Calculated properties

formula & symmetry & experiment & theory & remark & result \\
\hline
Li2(NH3)CN2 & P1 & - & derived from perturbation theory for the dielectric response (r2SCAN) & - & birefringence within the layers 0.250 \\
Li2MgSe4Sn & Pmn21 & - & r2SCAN+rVV10 & - & formation energy -1.09 eV/atom \\
Cs2PbSe2 & Pm & - & DFT (PBE) & - & magnetic moment 0.00 μB/atom \\
KCuTiS3 & Cmcm & - & hybrid DFT (HSE06) & - & theoretical least direct gap 0.59 eV \\
Ag2Te4ThTl2 & C2/m & - & hybrid DFT (HSE06) & - & theoretical band gap 1.26 eV \\
GeO5SrTi & Cc & - & G₀W₀@r2SCAN (with r2SCAN's spin-orbit coupling added) & - & theoretical least direct gap by G0W0 with spin-orbit coupling 5.24 eV; theoretical excess of the least direct gap over the band gap by G0W0 with spin-orbit coupling 0.14 eV \\
Ge3Li2Zn & P3m1 & - & r2SCAN, for the best-conducting or the mean polarisation & above a zero of ε1 at 0.65 eV that is too damped to count & energy of the lowest plasmon for the best-conducting or the mean polarisation 15.26 eV \\
F20GaLu3Zr2 & C2 & - & hybrid DFT (HSE06) & - & theoretical least direct gap 8.25 eV \\
rubidium hexachloroplumbate (Rb2PbCl6) & Fm-3m & volume = 29.63 Å³/atom (diffraction) & r2SCAN+rVV10 & - & volume 28.9 Å³/atom \\
cesium platinide (Cs2Pt) & P63/mmc & - & DFT (r2SCAN) & - & theoretical band gap 2.04 eV \\
Au8Y & I4/mmm & - & DFT (r2SCAN) & - & volume 18.6 Å³/atom \\
niobium dioxide chloride (NbO2Cl) & Ama2 & - & r2SCAN+rVV10 & - & lowest optical vibration 70 cm⁻¹; highest vibration at Γ, with the longitudinal shift 929 cm⁻¹; total width of the hyperbolic ranges 497 cm⁻¹; lowest polar vibration 88 cm⁻¹ \\
Mo2S6Ta & P3m1 & - & DFT (r2SCAN) & the magnetic order is undecided & largest atomic moment 0.25 μB; magnetisation 0.04 T; size of the spin polarisation at Fermi level 38 %; lead of parallel spins over the best other order 0.0 meV per magnetic atom \\
SbSr2 & I4/mmm & - & DFT (r2SCAN) & - & formation energy -1.05 eV/atom \\
BBeTi & P63/mmc & - & DFT (r2SCAN) & - & formation energy -0.58 eV/atom \\
CuHfLiS3 & Cmc21 & - & r2SCAN, averaged at 300 K & - & mean hole mass 0.72 mₑ \\
BrF3Sn2 & P-3m1 & - & r2SCAN+rVV10 & - & theoretical band gap 2.17 eV \\
BiLaLiSb & I4/mmm & - & r2SCAN+rVV10 & - & volume 27.4 Å³/atom \\
Mo3Re2C & P4132 & - & DFT (r2SCAN) & - & magnetic moment 0.00 μB/atom \\
Na5Ir2(HF2)F10 & C2 & - & DFT (r2SCAN) & - & theoretical band gap 2.01 eV \\
KPd3Si2 & Imma & - & DFT (r2SCAN) & - & density 6.54 g/cm³; cohesive energy 4.32 eV/atom; states at Fermi level 0.176 per eV per atom \\
FeSn2Zr6 & P-62m & - & DFT (r2SCAN) & - & magnetic moment 0.00 μB/atom \\
Al2TeO6 & P42/mnm & - & DFT (r2SCAN) & - & formation energy -2.38 eV/atom \\
CuSbTe & Cmcm & - & rev-vdW-DF2 & - & density 6.70 g/cm³; energy above competing phases 82 meV/atom; states at Fermi level 0.33 per eV per atom \\